Simulation summary

According to r²SCAN+rVV10, Zr2S3Se in Pm has a theoretical lowest direct bandgap of 1.209 eV. According to rVV10, SnSb2Te4 in R-3m, #166 has a volume of 34.1 A^3/atom. Experimentally, it has a volume of 31.94 Å³/atom (diffraction). At the DFT-PBEsol level, MgCd2S3 in P3m1, #156 (+2.4% biaxial strain in the (0001) plane) shows a theoretical lowest direct bandgap of 1.413 eV. At the DFT-PBEsol level, RbLiZnF6 in P312, #149 (remark: doubtful: two programs disagree under PBEsol) shows an average DOS within approximately ±0.2 eV of the Fermi level of 1.242 states/eV per atom. According to GFN1-xTB (tight binding), h-BN in P63/mmc (+3% shear strain between [1-100] and [0001]) (remark: doubtful: the differences between the cells may be largely numerical noise or rounding; without LO-TO splitting) has an ω_max(Γ) of 1254 cm^-1. When unstrained BN (hexagonal, AA' stacking, P63/mmc) is measured, the highest zone-centre phonon is 1366 cm⁻¹ (Raman spectroscopy). According to DFT-PBEsol, K4CdAs2 in R-3m has a C44 of 4.93 GPa, a VRH Poisson's ratio of 0.290, a polycrystalline longitudinal elastic wave velocity v_l of 3.157 km s⁻¹, a polycrystalline transverse sound velocity of 1.718 km s⁻¹ and an elastic-constant Debye temperature T_D of 170.5 K. According to DFT (LDA), MgScNi4 in F-43m, #216 (remark: doubtful: it includes the strain energy of another functional's geometry) has an enthalpy of formation of -0.45 eV atom⁻¹. According to TPSS, WIn2PO8 in Cmmm, #65 (remark: doubtful: it includes the strain energy of another functional's geometry) has an enthalpy of formation of -1.68 eV atom⁻¹. According to PBEsol+DMFT, La3Fe6Si2Ge in C2/m, #12 has a largest long-lived d-shell local moment in the paramagnetic state of 1.213 μ_B, a maximum equal-time d-shell moment of 2.052 μ_B and a quasiparticle mass enhancement of 2.996. According to r²SCAN+rVV10, MnFe5 in F-43m, #216 (at 5 GPa) has a total magnetic moment per atom of 2.55 Bohr magnetons per atom. At the hybrid DFT (HSE06) level, tetragonal perovskite BaTiO3 shows a theoretical lowest direct bandgap of 3.878 eV. Experimentally, it has a smallest direct gap of 3.13 eV (tetragonal, single crystal, 298 K, from k^2 extrapolation, optical absorption edge). At the PET-OMAD-S+D3(BJ) (machine-learned potential) level, TiAs2S6 in R3, #146 shows a bulk modulus K of 16 GPa. At the DFT-PBEsol level, AgTlSe2 in R-3m shows a C13 of 54.88 GPa, a C33 of 86.82 GPa, a C44 of 28.08 GPa, a VRH Poisson's ratio of 0.353, a polycrystalline longitudinal elastic wave velocity v_l of 3.325 km s⁻¹ and a polycrystalline transverse sound velocity of 1.584 km s⁻¹. According to HSE12s, Ga4AlN4As in R3m, #160 has a theoretical band gap of 0.00 eV. According to DFT (r2SCAN), Y2InC in R-3m, #166 (remark: doubtful: the average over energy may be far from the value at the Fermi level itself, and can even change the other way) has an average DOS within approximately ±0.2 eV of the Fermi level of 0.587 states/eV per atom. According to hybrid DFT (HSE06), ordered Ba0.25Sr0.75O in Cmmm, #65 has a volume of 18.2 A^3/atom. At the SOGGA11 level, zinc-blende BeSe in F-43m, #216 (at 5 GPa) shows a mean electronic dielectric constant ε_∞ of 6.294, a mean long-wavelength refractive index of 2.509 and a double refraction (n_e − n_o) of 0.000. In the lab, BeSe (F-43m) at ambient pressure shows an electronic permittivity of 6.1. At the DFT (r2SCAN) level, RbKAuAs in P21/m (-1.5% biaxial strain in the (010) plane) (remark: doubtful) shows a static dielectric constant ε_0 of 11.5. At the hybrid DFT (HSE06) level, AgSbS in C2/m, #12 (at 6 GPa) shows a volume of 21.5 A^3/atom. According to vdW-DF3-opt2, Si4Ge3C in Cm (remark: doubtful: it includes the strain energy of another functional's geometry) has a mixing enthalpy with respect to C2/m SiGe and C2/m SiC of 144.8 meV per atom. At the DFT-PBEsol level, ordered Cd0.25Zn0.75Se0.5Te0.5 in R3m, #160 (+2.25% uniaxial strain along [11-20], other dimensions held) shows a lowest zone-center optical phonon frequency (negative if imaginary) of 28.32 cm^-1. According to DFT (r2SCAN), ordered Mg0.25Zn0.75O in P-43m, #215 (at 4 GPa) has a volume of 11.5 A^3/atom. According to DFT (r2SCAN), ordered Sn2.5Ge0.5SiC in Cm, #8 has an enthalpy of formation of 0.50 eV atom⁻¹. At the DFT-PBEsol level, Sc3Cu2Zn in P4/mmm, #123 (+1% uniaxial strain along [110]) shows a volume of 17.1 A^3/atom. At the r²SCAN+D3(BJ)-ATM level, MgScNS in P4/mmm, #123 shows a volume of 14.2 A^3/atom. According to DFT (r2SCAN), Ta2W3Mo4 in P-3m1, #164 has a volume of 16.2 A^3/atom. According to DFT (r2SCAN), ordered Hf0.5Zr0.5RuAs in P-4m2, #115 (remark: without LO-TO splitting) has an ω_max(Γ) of 220 cm^-1. According to DFT (r2SCAN), MnCuGa in P63/mmc (+2.4% biaxial strain in the (11-20) plane) has an out-of-plane strain ε_⊥ for the (11-20) orientation of -1.429 %. According to DFT-PBEsol, Sc3Ga2Al2N7 in R-3m, #166 has a bulk modulus K of 227 GPa. At the rMS-RPBEl level, Ta2Ru in I4/mmm, #139 shows a volume of 16.4 A^3/atom. At the HSE12s level, TaVGa in Imma (-1% biaxial strain in the (100) plane) shows a volume of 14.9 A^3/atom. According to DFT-PBEsol, Rh in P6_3/mmc, #194 (+2% biaxial strain in the (0001) plane) has a bulk resistivity at room temperature of 9.0 μΩ·cm. In the lab, unstrained Rh (Fm-3m) shows a resistivity of 4.33 μΩ cm (polycrystal, 273 K, wrought metal).